## PdPtAu2 [R3m]
DFT-r2SCAN results
cell volume per atom: 16 Å³ per atom

## Ni$_{2}$LaSiH [Cmcm]
DFT-r2SCAN results
cell volume per atom: 14 Å³ per atom

## C$_{12}$H$_{14}$O$_{2}$ [P-1]
r²SCAN+rVV10 results
cell volume per atom: 8 Å³ per atom

## Zn$_{9}$Au$_{3}$Y [C2/m]
DFT-r2SCAN results
cell volume per atom: 16 Å³ per atom

## PdNi$_{2}$Ca [R-3m]
DFT-r2SCAN results
cell volume per atom: 16 Å³ per atom

## TiHfSi [P4/nmm]
DFT-r2SCAN results
cell volume per atom: 17 Å³ per atom

## Al$_{5}$Co$_{4}$V [P4/mmm]
DFT-r2SCAN results
cell volume per atom: 12 Å³ per atom

## WC-type zirconium monosulfide [P-6m2]
DFT-r2SCAN results
cell volume per atom: 18 Å³ per atom
observed: ZrS (P4/nmm): volume 19.88 Å³/atom (diffraction)

## Be$_{3}$YP$_{3}$ [R-3]
DFT-r2SCAN results
cell volume per atom: 16 Å³ per atom

## VKCsS$_{3}$ [C2/m]
r²SCAN+rVV10 results
cell volume per atom: 30 Å³ per atom

## Pa$_{2}$Pb$_{2}$S$_{7}$ [Imm2]
DFT-r2SCAN results
cell volume per atom: 23 Å³ per atom

## IrCaK$_{3}$O$_{6}$ [R-3c]
DFT-r2SCAN results
cell volume per atom: 16 Å³ per atom

## PaYBa$_{2}$O$_{6}$ [C2/m]
DFT-r2SCAN results
cell volume per atom: 17 Å³ per atom

## Al$_{2}$InTi$_{9}$ [P4/mmm]
DFT-r2SCAN results
cell volume per atom: 17 Å³ per atom

## Ag$_{2}$BaS$_{2}$ [I4$_{1}$/amd]
r²SCAN+rVV10 results
cell volume per atom: 26 Å³ per atom
observed: Ag2BaS2 (P-3m1): volume 23.97 Å³/atom (diffraction)

## W$_{2}$ScAgO$_{8}$ [C2/c]
DFT-r2SCAN results
cell volume per atom: 12 Å³ per atom

## Al$_{2}$Rh$_{2}$La [I4/mmm]
DFT-r2SCAN results
cell volume per atom: 19 Å³ per atom

## W$_{4}$VTi [C2/m]
DFT-r2SCAN results
cell volume per atom: 15 Å³ per atom

## WMo4Rh5 [P4/mmm]
DFT-r2SCAN results
cell volume per atom: 15 Å³ per atom

## Ga$_{2}$InKI$_{4}$ [P2/m]
r²SCAN+rVV10 results
cell volume per atom: 38 Å³ per atom

## Al$_{2}$Au$_{9}$Ca$_{3}$ [Immm]
DFT-r2SCAN results
cell volume per atom: 20 Å³ per atom

## ZnV$_{3}$N [Cmcm]
DFT-r2SCAN results
cell volume per atom: 12 Å³ per atom

## AgCoBa$_{2}$N [P4/mmm]
DFT-r2SCAN results
cell volume per atom: 24 Å³ per atom

## C14H11KO4 [C2/c]
r²SCAN+rVV10 results
cell volume per atom: 10 Å³ per atom